{"compound": "orthorhombic Ga4InN5", "space_group": "No. 44", "method": "r²SCAN+rVV10", "calculated smallest direct gap [eV]": 1.344, "lab value": "Ga4InN5 (alloy, P63mc): band gap 2.66 eV (film, 45 nm, band-edge photoluminescence peak)"}
{"compound": "InGaAlP3", "space_group": "Imm2", "method": "hybrid DFT (HSE06)", "calculated smallest direct gap [eV]": 2.319}
{"compound": "monoclinic Hg3AsClI2", "space_group": "No. 6", "method": "B3PW91", "calculated smallest direct gap [eV]": 1.301}
{"compound": "SnO", "space_group": "Pmn21", "system": "-2% biaxial strain in the (001) plane", "method": "DD-r²SCANH", "calculated smallest direct gap [eV]": 2.937, "lab value": "unstrained SnO (P4/nmm): smallest direct gap 2.27 eV"}
{"compound": "2H-WSe2", "method": "r²SCAN+rVV10", "calculated smallest direct gap [eV]": 1.607, "lab value": "smallest direct gap 1.69 eV (0 K, reflectance of the A exciton)"}
{"compound": "trigonal Al2GaScN4", "space_group": "No. 156", "system": "-0.5% uniaxial strain along [0001]", "method": "r²SCAN0", "calculated smallest direct gap [eV]": 5.360}
{"compound": "tetragonal Zn2GeSiN4", "space_group": "No. 82", "system": "-1% biaxial strain in the (001) plane", "method": "DFT-PBEsol", "calculated smallest direct gap [eV]": 2.614}
{"compound": "trigonal Mg2STe", "space_group": "No. 156", "method": "DSH", "calculated smallest direct gap [eV]": 2.903}
{"compound": "rhombohedral LiK2Sb", "space_group": "No. 160", "method": "revPBE0", "calculated smallest direct gap [eV]": 1.931}
{"compound": "triclinic GaB4As3PSb", "space_group": "No. 1", "system": "-1.6% uniaxial strain along [100]", "method": "B1WC", "calculated smallest direct gap [eV]": 2.667}
{"compound": "trigonal Bi2STeCl2", "space_group": "No. 156", "system": "+2% uniaxial strain along [0001]", "method": "DSH", "calculated smallest direct gap [eV]": 1.949}
{"compound": "calcio-olivine (Ca2SiO4)", "method": "r²SCAN+D3(BJ)-ATM", "calculated smallest direct gap [eV]": 4.970}